{"compound": "cubic gallium nitride", "method": "DFT (r2SCAN)", "mean lattice thermal conductivity at 300 K [W/(m K)]": 223.4, "mean lattice thermal conductivity at 300 K with a single isotope of each element [W/(m K)]": 322.3, "observed": "GaN (wurtzite, P63mc): thermal conductivity 2.3 W/(cm K), or 230 W/(m K)"}
{"compound": "CaAgSb", "space_group": "F-43m", "method": "r2SCAN+D3(BJ)", "volume [Å³/atom]": 25.6, "observed": "CaAgSb (Pnma): volume 24.75 Å³/atom (diffraction)"}